Calculated properties

Calculations on Pb₄SSe₂Te (P2/m) (-1.6% (001) biaxial strain) with optB88-vdW yield a calculated minimum direct band gap of 0.317 eV. Calculations on AgTi (P4/mmm) with DFT-LDA yield a V/N of 16 Å³/atom. Experimentally, it has a volume of 17.17 Å³/atom (diffraction). With HSE06 hybrid DFT, we obtain for TiTa2Al4 (I4/mmm) a C44 of 94.22 GPa, a ν_VRH of 0.225, a vL (polycrystal) of 6.074 km/s, a S-wave velocity of the polycrystalline material of 3.617 km/s and a θD from elastic constants of 464.2 K. Calculations on Ru₃Pt₃GeSi₂ (P6̄2m) with HSE03+SOC yield a calculated Eg of 0.0 eV. Calculations on NbVN2 (Pmc21) with HSE06 hybrid DFT yield a D(E) averaged from about 0.2 eV below to about 0.2 eV above EF of 0.046 states/eV per atom. Calculations on Bi₂Ca₂Sr₂S (I4/mmm) (-4.5% strain along the [001] axis, no transverse cell relaxation) with PET-MAD-S 1.6 (machine-learned potential) (remark: without LO-TO splitting) yield a highest-frequency Γ mode without LO–TO splitting of 380 cm-1. With HISS, we obtain for Sr₄Se₂BrCl₃ (Cm) a calculated minimum direct band gap of 4.877 eV. With r2SCAN meta-GGA, we obtain for ZnAu₂Pd₂ (I4/mmm) a V/N of 16 Å³/atom. Calculations on ZnMgSe₂ (R3m) (external pressure of 6 GPa) with GGA-PBEsol yield a calculated minimum direct band gap of 1.891 eV. Calculations on InTlNa₂F₆ (R3) (strained +3% in shear between [0001] and [112̄0]) with GGA-PBEsol yield a strain energy per atom of 0.573 meV per atom and a tangential stress of 0.374 GPa. With PET-OMAD-S (machine-learned potential), we obtain for GaZn₃ (I4/mmm) a ΔHf of 0.0 eV per atom. With LAK, we obtain for AuAs (I4/mmm) (remark: doubtful: it includes the strain energy of another functional's geometry) a ΔHf of 0.1 eV per atom. Calculations on Tl₄Sr₂BaO₉ (R32) with r2SCAN meta-GGA (remark: doubtful) yield a mh* (harmonic average over directions) of 1.432 m₀. Calculations on B4PSb3 (R3m) with PET-OMAD-S (machine-learned potential) yield a lowest zone-center optical phonon frequency (negative if imaginary) of 71.40 cm-1. With HSE06 hybrid DFT, we obtain for Co₃Fe₂Mn (P4/mmm) (+2.4% (110) biaxial strain) a D(E) averaged from about 0.2 eV below to about 0.2 eV above EF of 0.271 states/eV per atom, a spin polarization near the Fermi level of -24.03 %, a largest single-site spin moment (m_max) of 3.769 Bohr magnetons, a strain energy per atom of 13.58 meV per atom and an avg. in-plane stress (+ = tension) of 6.722 GPa. With HSE12s, we obtain for AlIn₂NSb₂ (P3m1) (external pressure of 2 GPa) a D(E) averaged from about 0.2 eV below to about 0.2 eV above EF of 0.118 states/eV per atom.